1. RbK2LaBr6 (R3): HSE06 hybrid DFT average volume per atom 43 Å³ per atom
2. wurtzite magnesium telluride: r2SCAN meta-GGA average volume per atom 34 Å³ per atom [experiment: volume 32.42 Å³/atom (diffraction)]
3. 4H-Ge (P63/mmc), -1.6% uniaxial strain along [11-20]: GFN1-xTB (tight binding) average volume per atom 24 Å³ per atom [experiment: unstrained Ge (Fd-3m): volume 22.64 Å³/atom (298 K, diffraction)]
4. AlGaPN (I-4m2): r2SCAN meta-GGA average volume per atom 13 Å³ per atom